We ran PBE on the (11-20) surface of InGa2AlSb4 (R3m) (6.6 Å film) (remark: doubtful: it includes the strain energy of another functional's geometry) and found that its surface energy is 0.44 J/m2. We ran r²SCAN on a freestanding sheet of In2TeS and found that its heat of formation is -0.56 eV per atom. When the (10-10) hcp Fe surface (P63/mmc, No. 194) (slab thickness = 12.8 Å) is calculated with PBE (remark: doubtful), the ⟨dNN⟩ is 2.385 Å, the slab thickness between the outermost nuclei is 11.15 Å and the min. internuclear distance is 2.361 Å. We ran HSE06 on FeAlO3 (R32) and found that its calculated largest gap near EF is 3.960 eV, its calculated HOMO-LUMO gap is 3.960 eV and its largest local magnetic moment (spin contribution) is 3.932 μ_B. We ran PBE on the (11-20) Al2BAs3 surface (P3m1, No. 156) (slab thickness = 7.7 Å) and found that its electron affinity is 4.32 eV. We ran WC on GeS (R3m, No. 160) (remark: doubtful) and found that its calculated energy band gap is 0.44 eV. As measured, GeS (Pnma) has a band gap of 1.8 eV (300 K). We ran PBE on TiTaRu2Al2 (Pmm2, No. 25) and found that its average DOS within approximately ±0.4 eV of the Fermi level is 0.527 states/eV per atom. When the (110) 3C-SiC surface (d_slab = 7.7 Å, hydrogen termination) is calculated with HSE06@PBE, the calculated energy band gap is 3.04 eV. When bulk SiC (3C, F-43m) is measured, the band gap is 2.2 eV (bulk). We ran rev-vdW-DF2 on a neutral H interstitial in graphite (C) (P63/mmc) (36-atom cell) (remark: doubtful: the moment doesn't fit the electron count, so bands are partly filled on this k-mesh) and found that its net magnetic moment of the simulation cell (spin only) is 0.750 μ_B and its largest local magnetic moment (spin contribution) is 0.071 μ_B. When a film with its surfaces parallel to the (0001) planes of Si3N4 (thickness: approx. 7 Å) is calculated with SCAN, the electron affinity is 3.64 eV. When the (010) surface of PbSnS2 (Amm2) (4.1 Å film) is calculated with HSE06@PBE, the calculated energy band gap is 2.06 eV. As measured, bulk PbSnS2 (Pnma) has an optical gap of 1.05 eV. We ran HSE06 on a freestanding sheet of TiS2 (P63/mmc, No. 194) (4-layer stack) and found that its ionization potential is 6.75 eV. When a film with its surfaces parallel to the (0001) planes of Co (about 8 Å thick, with palladium in place of the outermost cobalt) is calculated with PBEsol, the magnetic moment per atom is 0.93 Bohr magnetons per atom. We ran PBE+D3(BJ) on the Cs_K defect in KAlF4 (I-4m2, No. 119) (1 of 8 replaced) (remark: doubtful: it includes the strain energy of another functional's geometry) and found that its ΔE_sub is 0.10 eV. When the (001) MgHf2O5 surface (Cmcm, No. 63) (slab thickness = 10.4 Å) is calculated with MACE-MPA-0 (machine-learned potential), the surface energy is 1.63 J/m2. When the (100) cristobalite-type BAsO4 surface (I-4, No. 82) (slab thickness = 6.9 Å) is calculated with PBE+D3(BJ) (remark: doubtful: it includes the strain energy of another functional's geometry), the surface energy is 1.67 J/m2. We ran PET-OMAD-S (machine-learned potential) on SnMoS4 (Cm, No. 8) (remark: doubtful: it includes the strain energy of another functional's geometry) and found that its heat of formation is -0.38 eV per atom. We ran HSE06@PBE on a freestanding sheet of HfPtS2Se2 (Pm, No. 6) (2-layer stack) and found that its calculated minimum direct band gap is 1.356 eV. We ran HSE06 on a freestanding sheet of MgCdCl4 (C2/m, No. 12) (number of layers: 1) and found that its ionization potential is 8.87 eV. We ran PBE on the (010) In4P2AsSb surface (Cm, No. 8) (slab thickness = 8.6 Å) and found that its calculated energy band gap is 1.13 eV. When the V_Sb[0] defect (site 3 of 6) in In5AlSb6 (Pm, No. 6) (24-site supercell) is calculated with LDA, the mean outward relaxation of the nearest neighbours around the defect is -0.290 Å and the largest host-atom relaxation distance is 0.976 Å. When the (10-11) T2-MgAl2C2 surface (slab thickness = 10.5 Å) is calculated with PBEsol+D3 (remark: doubtful: it includes the strain energy of another functional's geometry), the surface energy is 1.89 J/m2. When the Al_Ga defect in GaN (Cmc21, No. 36) ((11-20)-oriented, in-plane biaxial strain of +1.2%, 1 of 16 sites doped) is calculated with PBEsol, the calculated largest gap near EF is 1.908 eV and the calculated HOMO-LUMO gap is 1.908 eV. Experimentally, undoped GaN (P63mc) has a band gap of 3.5 eV (bulk). We ran optB88-vdW on WMoS4 (C2/m, No. 12) and found that its calculated energy band gap is 0.81 eV. Experiment gives WMoS4 (alloy, P63/mmc) a band gap of 1.4 eV (photoluminescence at ambient conditions). When LiAlO2 (P4/mmm) is calculated with PBEsol, the K0 is 199 GPa. We ran HSE06@PBE on rutile GeO2 (P42/mnm) and found that its calculated largest gap near EF is 3.413 eV and its calculated HOMO-LUMO gap is 3.413 eV. Experiment gives GeO2 (P42/mnm) a band gap of 4.68 eV (rutile). When the (010) m-ZrO2 surface (slab thickness = 5.2 Å) is calculated with PBE, the surface energy is 2.13 J/m2. Experimentally, ZrO2 (monoclinic, P21/c) has a mean surface energy of 2.9 J/m² (surface enthalpy, hydrated surface, averaged over facets, calorimetry on nanoparticles). When WMoS2Se2 (Cm) is calculated with PET-OMAD-S+D3(BJ) (machine-learned potential), the V/N is 17.5 Å³ per atom. When ZrSnS4 (P2/m, No. 10) is calculated with PBE+D3(BJ), the V/N is 22.2 Å³ per atom. We ran r²SCAN on a sheet of AlGa7Te2Se2S4 (remark: doubtful) and found that its electron affinity is 3.63 eV. When the (100) matlockite-type SrFBr surface (slab thickness = 10.4 Å) is calculated with PBEsol, the calculated minimum direct band gap is 4.261 eV. When the (111) surface of vacancy-ordered double perovskite K2PtBr6 (Fm-3m) (6.1 Å film) is calculated with PBE, the electron affinity is 4.72 eV.